Calculated properties

Task: estimate the HSE06 result for a (11-20) film of Rb$_4$BeP$_2$ (~9 Å thick, indexed on the ordered crystal's axes, outermost Be replaced by Sn).
Answer: computed smallest valence-to-conduction band gap at the same k-point 0.609 eV

Task: estimate the HISS result for the (010) facet of Be$_2$Zn$_3$SSe$_4$ (Cm) (thickness t = 5.7 Å).
Answer: computed smallest valence-to-conduction band gap at the same k-point 3.716 eV

Task: estimate the HSE06 result for the (010) surface of GaAlS2Se (Cm) (11.2 Å film).
Answer: computed smallest valence-to-conduction band gap at the same k-point 2.919 eV

Task: estimate the HSE06 result for a sheet of SnPtSe$_4$ (C2/m) (2 layers thick).
Answer: computed smallest valence-to-conduction band gap at the same k-point 1.684 eV

Q: What does HISS give for the (11$\bar{2}$0) facet of HgInPSe (R3m) (thickness t = 10.5 Å)?
A: The computed smallest valence-to-conduction band gap at the same k-point is 1.760 eV.

Q: What does r²SCAN give for the (010) surface of Cd3ZnS3Se (Cm) (10.2 Å film)?
A: The computed smallest valence-to-conduction band gap at the same k-point is 2.179 eV.

Q: What does HSE06 give for a sheet of tin monosulfide (Cmc2$_1$) (2 layers thick)?
A: The computed smallest valence-to-conduction band gap at the same k-point is 2.062 eV.
Measurements on bulk SnS (orthorhombic puckered-layer (Pmcn), Pnma) find a smallest direct gap of 1.28 eV (300 K, polarized reflection/transmission).

Task: estimate the HSEsol result for Na$_2$CdSiSe$_4$ (I$\bar{4}$).
Answer: computed smallest valence-to-conduction band gap at the same k-point 2.966 eV

Task: estimate the HSE06 result for the (100) surface of CsNaHgTe2 (I-4m2) (4.8 Å film).
Answer: computed smallest valence-to-conduction band gap at the same k-point 1.820 eV

Task: estimate the HSE06 result for the (010) facet of beta-NaFeO2-type cadmium germanium nitride (thickness t = 6.9 Å).
Answer: computed smallest valence-to-conduction band gap at the same k-point 2.411 eV

Task: estimate the PBEsol result for the (001) facet of thallium triiodide (Pnma) (thickness t = 9.6 Å).
Answer: computed smallest valence-to-conduction band gap at the same k-point 1.753 eV

Task: estimate the r²SCAN result for a sheet of InGaSe$_3$ (C2/m) (2 layers thick).
Answer: computed smallest valence-to-conduction band gap at the same k-point 1.325 eV

Q: What does PBEsol+D3(BJ) give for the (010) facet of MgBe$_2$S$_3$ (Cc) (thickness t = 5.5 Å)?
A: The computed smallest valence-to-conduction band gap at the same k-point is 2.796 eV.

Task: estimate the HSE06 result for the (010) facet of MgCdHgS$_3$ (Imm2) (thickness t = 10.3 Å).
Answer: computed smallest valence-to-conduction band gap at the same k-point 2.365 eV

Task: estimate the LDA result for MgPbSnSe3 (P3m1) (remark: doubtful: the gap is so narrow that the bands may be crossed or inverted).
Answer: computed smallest valence-to-conduction band gap at the same k-point 0.152 eV

Task: estimate the MS-PBEl result for a sheet of PbFI (P4/nmm) (1 layer).
Answer: computed smallest valence-to-conduction band gap at the same k-point 3.041 eV